Computed values

Task: estimate the PBEsol result for CrPd2Te4 (C2/m, no. 12) (AFM ↑↓↑↓).
Answer: calculated band-gap energy 0.00 eV

Task: estimate the WC result for ordered Ba0.5Sr0.5In (R3m, no. 160) (remark: without LO-TO splitting).
Answer: maximum zone-center phonon frequency (no LO-TO splitting) 143 cm-1

Task: estimate the rev-vdW-DF2 result for CuCo2Al3 (I4/mmm).
Answer: DOS within ~0.4 eV of EF 0.503 states/eV per atom

Q: What does HSE12s give for Pt2CuAgGa4 (Pm) (on the lattice of Pt2AgAuGa4)?
A: The calculated band-gap energy is 0.00 eV.

Q: What does HSE06+D3 give for C14H10Br2 (P21/c, no. 14) (under 1.5 GPa pressure)?
A: The lattice parameter a is 5.429 Å, the b-axis lattice constant is 16.25 Å, the unit-cell edge length c is 6.947 Å, the volumetric mass density is 2.083 g/cc, the average nearest-neighbour interatomic distance is 1.187 Å and the smallest first-neighbour distance of bromine is 1.898 Å.

Q: What does WC give for InN2Y3 (P63/mmc, no. 194)?
A: The DOS within ~0.4 eV of EF is 0.399 states/eV per atom.

Task: estimate the r2SCAN result for Cs2NiF5 (P4/mmm).
Answer: average volume per atom 20.8 Å³/atom

Q: What does PBEsol give for RuCo2Ni2Si10 (R3m)?
A: The formation enthalpy is -0.50 eV per atom.

Task: estimate the r2SCAN+rVV10 result for Ti2MnSe3S3 (Cm).
Answer: calculated band-gap energy 0.00 eV

Task: estimate the PBEsol result for ZnGaNO (Pca21).
Answer: calculated minimum direct energy gap 1.257 eV

Q: What does PBEsol give for CuO3Pt (Cmmm, no. 65) (remark: doubtful: two programs disagree under PBEsol)?
A: The formation enthalpy is -0.62 eV per atom.

Task: estimate the HSE06 result for Ba2ScBiPb2O9 (Cmmm).
Answer: calculated minimum direct energy gap 2.269 eV

Task: estimate the TM result for Au2LiMn (Fm-3m, no. 225).
Answer: DOS within ~0.2 eV of EF 0.442 states/eV per atom, average Fermi velocity 7.897 10⁵ m/s, electron spin polarization in an energy window around EF -31.85 % and highest spin moment of any atom 3.916 μB

Task: estimate the TM result for ErO2Pt (R-3m, no. 166) (constrained to the ErNiO2 lattice).
Answer: magnetic moment 0.74 Bohr magnetons per atom

Q: What does PET-OMat-S (machine-learned potential) give for AuCuAgSn (Ama2)?
A: The average volume per atom is 18.1 Å³/atom.

In experiments on unstrained Ni2B (I4/mcm), the band gap is 0 eV (metallic, no gap).
Task: estimate the LDA (VWN) result for Ni2B (I4/mcm) (+0.5% uniaxial strain along [001]).
Answer: calculated band-gap energy 0.00 eV

Measurements on C6H6BrN (P21/m) at ambient pressure find a volume of 11.43 Å³/atom (120 K, diffraction).
Q: What does HSE06+D3(BJ) give for C6H6BrN (P21/m) (at 6 GPa)?
A: The average volume per atom is 8.6 Å³/atom.

Task: estimate the r2SCAN+rVV10 result for CoCuNi8Sn2 (P3m1, no. 156).
Answer: average volume per atom 12.0 Å³/atom

Task: estimate the PBEsol result for Li2O3Ta (C2/m, no. 12) (atomic ordering with C2/m symmetry) (remark: doubtful: the gap is so narrow that the bands may be inverted).
Answer: direction-averaged hole mass mh (harmonic mean) 1.448 m₀

In the lab, TaC (Fm-3m) shows a volume of 11.04 Å³/atom (diffraction).
Q: What does PBEsol give for cubic tantalum monocarbide?
A: The average volume per atom is 10.9 Å³/atom.

Q: What does TM give for CrMnO8Sb2 (Cmmm, no. 65)?
A: The magnetic moment is 0.58 Bohr magnetons per atom.

Task: estimate the MACE-MPA-0 (machine-learned potential) result for AgSc4Zr (P4/mmm, no. 123).
Answer: min. optical phonon freq. at Γ (imag. as negative) 64.54 cm-1

In the lab, Y2C (R-3m) shows a volume of 22.71 Å³/atom (diffraction).
Task: estimate the CHGNet 0.3.0 (machine-learned potential) result for Y2C (R-3m).
Answer: average volume per atom 23.7 Å³/atom

Task: estimate the HSE06 result for CdCu2Pt4Sc8Zn (P2/m, no. 10) ((001) in-plane biaxial strain of -0.8%).
Answer: DOS within ~0.4 eV of EF 0.462 states/eV per atom, ΔE vs. the undeformed cell 1.420 meV per atom and mean in-plane stress σ∥ (positive = tensile) -1.623 GPa

Q: What does MACE-MPA-0 (machine-learned potential) give for Rh2NiAg3 (C2/m) (remark: without LO-TO splitting)?
A: The maximum zone-center phonon frequency (no LO-TO splitting) is 195 cm-1.

Task: estimate the HSE06 result for GaRu2Sc3 (P4/mmm, no. 123) ((001) in-plane biaxial strain of +1%).
Answer: average volume per atom 17.3 Å³/atom

Q: What does GW (G0W0 from r2SCAN) give for K2CdTiO4 (I-4) (+2.25% shear strain between [001] and [110])?
A: The calculated minimum direct energy gap is 5.102 eV.

Q: What does LDA give for epsilon-nickel nitride?
A: The DOS within ~0.2 eV of EF is 0.600 states/eV per atom.

Task: estimate the PBEsol result for Cu2NbPt5 (I4/mmm, no. 139) (remark: doubtful: the average over energy may be far from the value at the Fermi level itself, and can even change the other way).
Answer: DOS within ~0.2 eV of EF 0.477 states/eV per atom

When TiO2 (anatase, I41/amd) is measured, the smallest direct gap is 3.5 eV.
Task: estimate the PBEsol+U result for titania (P63/mmc, no. 194).
Answer: calculated minimum direct energy gap 3.651 eV

Task: estimate the SOGGA result for Co2HfNiSi5 (P3m1, no. 156).
Answer: average volume per atom 13.6 Å³/atom

Q: What does rev-vdW-DF2 give for Al6SSe5 (P3m1, no. 156) ((0001) in-plane biaxial strain of +1.5%)?
A: The direction-averaged hole mass mh (harmonic mean) is 0.401 m₀, the ΔE vs. the undeformed cell is 3.641 meV per atom and the mean in-plane stress σ∥ (positive = tensile) is 1.606 GPa.